{"compound": "Dy2O3", "space_group": "Ia-3", "system": "on the r2SCAN structure", "method": "r²SCAN's gap plus its shift to 300 K, by PBEsol's harmonic phonons, and in part a learned potential's expansion of a structure that it relaxed and DFT didn't", "remark": "4f levels left out", "calculated Eg [eV]": 3.90, "experimental value": "band gap = 4.9 eV (optical edge)"}
{"compound": "monoclinic bismuth oxide", "system": "on the r2SCAN structure", "method": "B3LYP", "calculated Eg [eV]": 3.81, "experimental value": "band gap = 2.79 eV (monoclinic alpha (JCPDS 71-2274), powder, UV-vis diffuse reflectance)"}
{"compound": "germanium", "method": "HSE06+D3", "calculated Eg [eV]": 0.87}
{"compound": "monoclinic zirconia", "space_group": "P2₁/c", "method": "r²SCAN+D3", "calculated Eg [eV]": 4.17, "experimental value": "band gap = 5.5 eV"}